DFT results

With PBE, we obtain for FeMnPtNi (Pmmm, no. 47) (biaxial ε∥ = +1%, (001) plane) a net magnetic moment μ of 0.00 μB per atom. Calculations on Mg2CrB6 (P6/mmm) with PBE yield a net magnetic moment μ of 0.16 μB per atom. Calculations on VFeN2 (P-4m2) (-2% uniaxial strain along [100]) with r2SCAN yield a net magnetic moment μ of 0.76 μB per atom. Calculations on TaMnB4 (R3m, no. 160) (biaxial ε∥ = -2%, (0001) plane) with PBEsol yield a net magnetic moment μ of 0.20 μB per atom. With r2SCAN+rVV10, we obtain for L12 Ni3Fe (Pm-3m) (+1% uniaxial strain along [001]) a net magnetic moment μ of 1.30 μB per atom. As measured, unstrained Ni3Fe (Cu3Au type, Pm-3m) has a saturation moment per atom of 1.2 μB (0 K, ordered state). Calculations on CrBr3 (R-3, no. 148) with rev-vdW-DF2 yield a net magnetic moment μ of 0.75 μB per atom. As measured, it has a saturation moment per atom of 0.75 μB (extrapolated to 0 K). With r2SCAN+rVV10, we obtain for NaMnO2 (P-1, no. 2) a net magnetic moment μ of 0.00 μB per atom. With PBEsol, we obtain for KCuCrN2 (P-4m2) a net magnetic moment μ of 0.39 μB per atom. With PBEsol, we obtain for CrF2 (P21/c, no. 14) (under uniaxial strain of +1.5% in the [100] direction) a net magnetic moment μ of 1.33 μB per atom. Calculations on FeNi (R-3m) (on the lattice of FePd) with PBE yield a net magnetic moment μ of 1.78 μB per atom. Experiment gives unstrained Fe0.5Ni0.5 (alloy, Fm-3m) a saturation moment per atom of 1.69 μB (experimental value quoted from Swartzendruber et al.). Calculations on NiCl2 (P-3m1, no. 164) with r2SCAN yield a net magnetic moment μ of 0.67 μB per atom. With WC, we obtain for fct FePt (at 10 GPa) a net magnetic moment μ of 1.62 μB per atom. Experimentally, FePt (P4/mmm) at ambient pressure has a net moment of 1.7 μB/atom. With rVV10, we obtain for WVS3Se (P3m1, no. 156) (cell parameters taken from WMoS3Se) a net magnetic moment μ of 0.14 μB per atom. Calculations on CoTeO3 (Pnma) with r2SCAN yield a net magnetic moment μ of 0.60 μB per atom. Calculations on FeGa2Te4 (P-42m, no. 111) (biaxial ε∥ = -1%, (001) plane) with LDA yield a net magnetic moment μ of 0.00 μB per atom. With r2SCAN, we obtain for YMnAl (P4/nmm, no. 129) (cell parameters taken from YMnSi) a net magnetic moment μ of 0.77 μB per atom. With PBE, we obtain for MnFe3 (P4/mmm, no. 123) (biaxial ε∥ = -1%, (110) plane) a net magnetic moment μ of 1.85 μB per atom. With PBE, we obtain for HfNbV2O8 (P2, no. 3) (ferromagnetic (001) planes stacked antiferromagnetically) a net magnetic moment μ of 0.03 μB per atom. With r2SCAN, we obtain for heterosite FePO4 (remark: not the ground state) a net magnetic moment μ of 0.83 μB per atom. With HSE03, we obtain for Hf3VS8 (P-3m1, no. 164) a net magnetic moment μ of 0.08 μB per atom. With PBE, we obtain for La2RuScO6 (P4/mmm, no. 123) (remark: doubtful) a net magnetic moment μ of 0.07 μB per atom. Calculations on Ba2CrReO6 (Fm-3m, no. 225) with PBE+U (remark: doubtful) yield a net magnetic moment μ of 0.10 μB per atom. Calculations on HfWTi2O8 (C222, no. 21) (biaxial ε∥ = +1%, (001) plane) with PBEsol yield a net magnetic moment μ of 0.13 μB per atom. With PBEsol, we obtain for VSi3 (Pm-3n, no. 223) (cell parameters taken from VGe3) a net magnetic moment μ of 0.35 μB per atom.